DFT results

crystal  space group  system  method  remark  result  experiment
Ga5AlNSb5  Cm, No. 8  -  SevenNet-0 (machine-learned potential)  -  formation enthalpy -0.03 eV per atom  -
KNa4AuSb2  R-3m, No. 166  -  PBEsol+SOC  doubtful: it includes the strain energy of another functional's geometry  formation enthalpy -0.43 eV per atom  -
L10 TiGa  -  -  PBEsol  -  electronic DOS in a window of about ±0.2 eV centered on the Fermi energy 0.706 states/eV per atom; mean Fermi velocity ⟨vF⟩ 4.179 10⁵ m/s; Voigt–Reuss–Hill shear modulus 76.48 GPa; polycrystalline Young's modulus (Hill) 191.8 GPa; c11 215.0 GPa; c12 72.81 GPa  -
Cd4HgS5  Imm2, No. 44  -  WC  -  effective mass of electrons 0.08 m_0  -
ZnCr2O4  Fd-3m  +1.2% biaxial strain in the (001) plane  r²SCANh  not the ground state  total magnetic moment per atom 0.86 μ_B/atom  -
SiSe2  P4_2/mnm, No. 136  -  MACE-MPA-0 (machine-learned potential)  doubtful: it relaxed to a cell whose proportions differ from the given one's by over 8%  volume 23.5 Å³ per atom  SiSe2 (Ibam): volume 28.25 Å³/atom (diffraction)
TaTiC2  P-6m2  -  PBE  -  volume 12.7 Å³ per atom  -
Ge3Si7  R3m, No. 160  (0001)-plane biaxial strain: +3%, cell clamped out of plane  Tersoff (force field)  -  energy relative to the unstrained structure 24.89 meV atom⁻¹; mean biaxial stress (tension positive) 6.001 GPa  -
CsCl-type MgLa  -  under biaxial strain of -2% in the (001) plane  PET-OMAD-S (machine-learned potential)  -  energy relative to the unstrained structure -0.342 meV atom⁻¹; mean biaxial stress (tension positive) 0.394 GPa  -
TiSTe  -  two-dimensional (2D) nanosheet, uniaxially strained by +3% along a shortest lattice vector  r2SCAN  -  energy relative to the unstrained structure 6.189 meV atom⁻¹; uniaxial stress as force per unit width (positive for tension) 1.758 N/m  -
PdPtSi  P-62m, No. 189  same cell size and shape as PdNiSi  LDA  -  mean distance to the closest neighbouring atom 2.310 Å; average of the 4 shortest interatomic distances from the Pt site 2.294 Å  -
Zn2Al3InSe8  C2, No. 5  -  PBE  doubtful: it includes the strain energy of another functional's geometry  formation enthalpy -0.76 eV per atom  -
Na8CrO6  P63cm  -  PBE+U  -  total magnetic moment per atom 0.13 μ_B/atom  -
La3SmFe4O12  Pm, No. 6  -  PBE+U  -  formation enthalpy -2.86 eV per atom  -
mawbyite (H2PbFe2As2O10)  -  ferromagnetic  PBE  -  formation enthalpy -1.17 eV per atom  -
Hf2N2O  I4/mmm, No. 139  -  PBEsol  -  theoretical smallest direct gap 2.154 eV  -
RuNiCuAl3  Cmcm  -  r2SCAN  -  volume 12.9 Å³ per atom  -
RbAlSiO4  P6_3, No. 173  -  r2SCAN  -  formation enthalpy -3.07 eV per atom  -
CdI2-type NiO2  -  under biaxial strain of +0.75% in the (0001) plane  r²SCAN+rVV10  -  energy relative to the unstrained structure 1.575 meV atom⁻¹; mean biaxial stress (tension positive) 3.469 GPa  -
GeBi2Sb2Te7  P-3m1, No. 164  (0001)-plane biaxial strain: +3%, cell clamped out of plane  LDA  -  energy relative to the unstrained structure 18.66 meV atom⁻¹; mean biaxial stress (tension positive) 2.979 GPa  -
PbTi2HfO6  P4/mmm  -  MACE-MPA-0 (machine-learned potential)  -  volume 11.9 Å³ per atom  -
CuCoNi  I4mm, No. 107  -  SevenNet-l3i5 (machine-learned potential)  -  Voigt–Reuss–Hill shear modulus 78.91 GPa; polycrystalline Young's modulus (Hill) 208.5 GPa; c11 342.4 GPa; c12 94.80 GPa; c13 160.8 GPa; c33 236.0 GPa  -
Cu6PdSn  P4/mmm, No. 123  -  PBE  -  electronic DOS in a window of about ±0.2 eV centered on the Fermi energy 0.334 states/eV per atom  -
CdPbSeTe  P3m1  -  PBEsol  doubtful  effective mass of electrons 0.34 m_0  -
TaSi3C3Sn  Pmm2, No. 25  -  PET-OMAD-S (machine-learned potential)  -  formation enthalpy 0.29 eV per atom  -
PbTi2SnO6  P4/mmm, No. 123  -  PBE  doubtful  effective mass of electrons 0.62 m_0  -
Au2CuSn3  P-3m1  -  PBE  -  electronic DOS in a window of about ±0.4 eV centered on the Fermi energy 0.334 states/eV per atom  -
LaOs4As12  Im-3  -  AM05  -  theoretical band gap 0.00 eV  band gap 0 eV (a metal, no gap)
CaAgO2  Cmme  -  PBE  doubtful: it includes the strain energy of another functional's geometry  formation enthalpy -1.54 eV per atom  -
Zr2RuPtNi2Si4  C222, No. 21  -  PET-OMat-S (machine-learned potential)  -  volume 14.8 Å³ per atom  -
La4N3F3  P2/m  -  r2SCAN  -  formation enthalpy -2.62 eV per atom  -
rock-salt AlN  -  P = 1.5 GPa  MEAM (force field)  -  volume 8.5 Å³ per atom  AlN (P63mc) at ambient pressure: volume 10.43 Å³/atom (diffraction)